First-principles data

* Ir4Mg4AlB (C2/m, monoclinic): r²SCAN calculated density 9.569 g/cm³, average nearest-neighbor distance 2.356 Å, a 6.563 Å, b 8.134 Å, c-axis lattice parameter 6.550 Å, angle β between the conventional lattice vectors a and c 116.2 deg
* Pt6SnPb5 (R32): r²SCAN calculated density 14.65 g/cm³, average nearest-neighbor distance 2.771 Å, a 7.430 Å, c-axis lattice parameter 16.54 Å, average nearest-neighbor distance around Sn (CN = 6) 2.746 Å, average nearest-neighbor distance around Pb (CN = 6) 2.854 Å
* V2WIn (P4/mmm, tetragonal): GGA-PBEsol calculated density 10.74 g/cm³, average nearest-neighbor distance 2.669 Å, a 3.179 Å, c-axis lattice parameter 6.127 Å, mean distance between the vanadium site and the 9 closest atoms 2.719 Å
* BeCdSSe (Pmc2_1, orthorhombic): r²SCAN calculated density 4.634 g/cm³, average nearest-neighbor distance 2.256 Å, a 3.843 Å, b 6.866 Å, c-axis lattice parameter 6.315 Å, mean distance between the beryllium site and the 4 closest atoms 2.205 Å
* NbTi2Mo5 (I4/mmm, tetragonal): r²SCAN calculated density 8.750 g/cm³, average nearest-neighbor distance 2.741 Å, a 6.332 Å, c-axis lattice parameter 6.328 Å, mean distance between the titanium site and the 8 closest atoms 2.741 Å
* SbPSSe2 (Cm, monoclinic): rVV10 calculated density 4.420 g/cm³, average nearest-neighbor distance 2.466 Å, a 13.82 Å, b 3.822 Å, c-axis lattice parameter 9.841 Å, angle β between the conventional lattice vectors a and c 97.79 deg
* CsPbCO3F (P-6m2, hexagonal): HSE calculated density 5.425 g/cm³, average nearest-neighbor distance 1.894 Å, a 5.444 Å, c-axis lattice parameter 4.997 Å, mean distance between the lead site and the 8 closest atoms 2.677 Å; vs expt.: a = 5.389, c = 5.107 Å (293 K, diffraction)
* half-Heusler ZrCoAs, -1.2% biaxial strain in the (001) plane: r²SCAN calculated density 7.772 g/cm³, average nearest-neighbor distance 2.500 Å, shortest Zr–neighbor distance in the first coordination shell 2.500 Å, maximum distance from Zr to its first-shell neighbors 2.500 Å, relative change in the (001) interplanar spacing 0.815 %
* POF (P1): rVV10 calculated density 2.309 g/cm³, average nearest-neighbor distance 1.635 Å, average nearest-neighbor distance around P (CN = 3) 1.656 Å
* ordered Hf0.75Ti0.25O2 (I-42m, tetragonal): HSE calculated density 9.053 g/cm³, average nearest-neighbor distance 1.970 Å, a 5.010 Å, c-axis lattice parameter 10.40 Å, mean distance between the titanium site and the 4 closest atoms 1.842 Å
* Hf2PdAg (Fm-3m): r²SCAN calculated density 12.62 g/cm³, average nearest-neighbor distance 2.901 Å, a 6.699 Å, mean distance between the hafnium site and the 8 closest atoms 2.901 Å
* Pd3RhCo6 (Amm2): GGA-PBEsol calculated density 10.62 g/cm³, average nearest-neighbor distance 2.483 Å, a 3.710 Å, b 3.709 Å, c-axis lattice parameter 17.63 Å, average nearest-neighbor distance around Rh (CN = 12) 2.655 Å
* HfPb2GeO8 (Cmm2, orthorhombic): r²SCAN calculated density 8.868 g/cm³, average nearest-neighbor distance 1.993 Å, a 6.769 Å, b 6.776 Å, c-axis lattice parameter 6.479 Å, mean distance between the lead site and the 6 closest atoms 2.171 Å
* Ru2PtAl3 (P4/mmm): r²SCAN calculated density 9.771 g/cm³, average nearest-neighbor distance 2.566 Å, a 3.019 Å, c-axis lattice parameter 8.914 Å, mean distance between the platinum site and the 14 closest atoms 2.815 Å
* Ce2O2Te (P-3m1, trigonal): GGA-PBEsol calculated density 7.233 g/cm³, average nearest-neighbor distance 2.495 Å, a 3.983 Å, c-axis lattice parameter 7.348 Å, mean distance between the tellurium site and the 6 closest atoms 3.207 Å
* InAl2BSb4 (Amm2, orthorhombic): r²SCAN calculated density 4.960 g/cm³, average nearest-neighbor distance 2.510 Å, a 4.262 Å, b 8.625 Å, c-axis lattice parameter 12.14 Å, average distance from the Sb site to its first coordination shell 2.590 Å
* Ta2Se5 (C2/m, monoclinic): r²SCAN calculated density 5.220 g/cm³, average nearest-neighbor distance 2.414 Å, a 10.14 Å, b 8.717 Å, c-axis lattice parameter 6.882 Å, angle β between the conventional lattice vectors a and c 127.7 deg
* zinc blende MgSe, +2.4% biaxial strain in the (001) plane: r²SCAN calculated density 3.235 g/cm³, average nearest-neighbor distance 2.584 Å, shortest Se–neighbor distance in the first coordination shell 2.584 Å, maximum distance from Se to its first-shell neighbors 2.584 Å, relative change in the (001) interplanar spacing -3.452 %; vs expt.: unstrained MgSe (phase not stated): density 4.21 g/cm³
* Li2ZnGeTe2Se2 (P1, triclinic): r²SCAN calculated density 4.422 g/cm³, average nearest-neighbor distance 2.488 Å, a 6.138 Å, b 6.142 Å, c-axis lattice parameter 6.998 Å, mean distance between the lithium site and the 4 closest atoms 2.671 Å
* Ge4Sn2SiC (Pm, monoclinic): r²SCAN calculated density 5.359 g/cm³, average nearest-neighbor distance 2.289 Å, a 6.899 Å, b 3.898 Å, c-axis lattice parameter 6.950 Å, angle β between the conventional lattice vectors a and c 109.6 deg
* In4Al3Sb7 (R3m, rhombohedral): HSE calculated density 5.078 g/cm³, average nearest-neighbor distance 2.732 Å, a 4.513 Å, c-axis lattice parameter 77.46 Å, mean distance between the antimony site and the 4 closest atoms 2.766 Å
* YIn2GaO6 (P-6m2): r²SCAN calculated density 6.136 g/cm³, average nearest-neighbor distance 2.077 Å, a 3.514 Å, c-axis lattice parameter 12.26 Å, mean distance between the yttrium site and the 5 closest atoms 2.134 Å
* WHfZrO6 (P312): GGA-PBEsol calculated density 8.695 g/cm³, a 5.298 Å, c-axis lattice parameter 4.318 Å, mean distance between the zirconium site and the 6 closest atoms 2.118 Å
* AuP2 (P21/c): r²SCAN calculated density 7.477 g/cm³, average nearest-neighbor distance 2.265 Å, a 5.892 Å, b 5.081 Å, c-axis lattice parameter 8.077 Å, angle β between the conventional lattice vectors a and c 108.0 deg